Computed values

Formula; Space group; System; Theory; Remark; Smallest vertical quasi-particle gap at the G₀W₀ level with an r²SCAN reference [eV]; Minimum direct gap minus fundamental gap from G0W0 on top of r2SCAN [eV]; expt.
B3 BeTe; -; start: r²SCAN; G₀W₀@r2SCAN; -; 5.06; 1.83; smallest direct gap = 4.1 eV (zinc blende, 300 K, optical reflection)
M-YTaO4; C2/c; start: r²SCAN; G₀W₀@r2SCAN; -; 6.52; 0.17; optical gap = 5.0 eV (single crystal, absorption edge from Tauc plots of polarized transmittance)
tetragonal ZnMgSi₂P₄; No. 82; start: r²SCAN; G₀W₀@r2SCAN; -; 2.20; 0.00; -
Ba2BiSbO6; R-3; start: r²SCAN; G₀W₀@r2SCAN; -; 4.42; 1.13; -
monoclinic MgBiYSe₄; No. 10; start: r²SCAN; G₀W₀@r2SCAN; -; 2.52; 0.48; -
cubic perovskite SnBaO₃; -; start: r²SCAN; G₀W₀@r2SCAN; -; 3.43; 0.46; smallest direct gap = 3.57 eV (cubic perovskite, single crystal, 300 K, STEM-EELS)
monoclinic Zn₂GeSiN₄; No. 4; start: r²SCAN; G₀W₀@r2SCAN; -; 4.41; 0.00; -
monoclinic Mg₂Ge₂As₃P; No. 5; start: r²SCAN; G₀W₀@r2SCAN; -; 2.06; 0.00; -
rhombohedral DyPr₃O₆; No. 148; -; G₀W₀@r2SCAN; 4f levels left out; 5.82; 0.03; -
orthorhombic TaBiO₄; -; start: r²SCAN; G₀W₀@r2SCAN; -; 4.67; 0.05; TaBiO4 (P-1): band gap = 2.77 eV (powder, UV-visible diffuse reflectance)
chalcopyrite SnZnAs₂; -; start: r²SCAN; G₀W₀@r2SCAN; -; 0.67; 0.00; band gap = 0.7 eV
monoclinic SnCdAsP; No. 9; start: r²SCAN; G₀W₀@r2SCAN; -; 0.64; 0.00; -
Rb2SnAs2; Ibam; start: r²SCAN; G₀W₀@r2SCAN; -; 2.20; 0.26; -
tetragonal Nd₅NaSe₈; No. 82; -; G₀W₀@r2SCAN; 4f levels left out; 2.81; 0.00; -
orthorhombic InBiTe; No. 62; start: r²SCAN; G₀W₀@r2SCAN; -; 1.04; 0.00; -
wolframite-type TaInO₄; -; start: r²SCAN; G₀W₀@r2SCAN; -; 5.90; 0.20; -